DFT results

Compound	Symmetry	System	Method	Remark	Result	experiment
Sc4TeS2	Cmcm	-	vdW-DF3-opt2	-	density of states within about 0.4 eV of the Fermi energy 0.638 states/eV per atom	-
C2H2N2S2	Pbca	-	r2SCAN+D3(BJ)	-	average volume per atom 14 A^3/atom	volume = 14.53 Å³/atom (296 K, diffraction)
Sc2IrNi2Pt	P-1	-	HSE12s	doubtful: it includes the strain energy of another functional's geometry	ΔE relative to the C2/m configuration 0.649 meV atom⁻¹	-
La2FeCoO6	R-3	-2.25% uniaxial strain along [0001]	r2SCAN	-	mean strain normal to the load axis 0.633 %	-
Pu4SeS3	Pm-3m	-	LDA	-	total magnetic moment per atom 2.7 μ_B/atom	-
C7H3F2As	P21/m	-	rVV10	doubtful	directional harmonic mean hole mass ⟨1/m_h*⟩⁻¹ 2.574 m0	-
BeCdSi2As4	I-4	-	LDA	-	calculated smallest direct gap 1.166 eV	-
WCoY2O6	R-3	-	HSEsol	-	calculated VBM–CBM gap 1.1 eV	-
GaSCl	Amm2	+1.5% biaxial strain in the (001) plane	PET-OMAD-S+D3(BJ) (machine-learned potential)	doubtful: it relaxed to a cell whose proportions differ from the given one's by over 8%	average volume per atom 24 A^3/atom	-
In4NPAs2	P3m1	at 4 GPa	PET-MAD-S 1.6 (machine-learned potential)	-	average volume per atom 23 A^3/atom	-
ZnHg2Mg2Se5	Imm2	-	B3LYP	-	calculated VBM–CBM gap 1.9 eV	-
Rb3FeH6	Fm-3m	-	LDA (VWN)	-	total magnetic moment per atom 0.1 μ_B/atom	-